{"compound": "MoMn2N", "space_group": "P-6m2", "method": "N12", "magnetic moment [μB per atom]": 0.12}
{"compound": "perovskite BiSrO3", "method": "HSE06", "calculated VBM–CBM gap [eV]": 1.37}
{"compound": "L12 Ni3Ti", "space_group": "Pm-3m", "method": "BEEF-vdW", "volume [Å3/atom]": 11.9, "experiment": "Ni3Ti (P63/mmc): volume = 11.67 Å³/atom (diffraction)"}
{"compound": "Ga2GeO5", "space_group": "Pnnm", "system": "at 10 GPa", "method": "r²SCAN", "volume [Å3/atom]": 11.6}
{"compound": "C20H16Cl4Cu4P4", "space_group": "P-1", "method": "rVV10", "remark": "doubtful", "hole effective mass (harmonic mean over directions) [m₀]": 6.734}
{"compound": "Ga2MnS2Se2", "space_group": "P1", "method": "MN15-L", "largest atomic spin magnetic moment [μB]": 4.581}
{"compound": "GaLiRb2F6", "space_group": "Fm-3m", "system": "in the K2LiGaF6 lattice", "method": "DD-r²SCANH", "calculated VBM–CBM gap [eV]": 12.64}
{"compound": "Sn5MgSe6", "space_group": "C2/m", "system": "+3.6% shear deformation between [100] and [010]", "method": "r²SCAN", "calculated VBM–CBM gap [eV]": 0.24}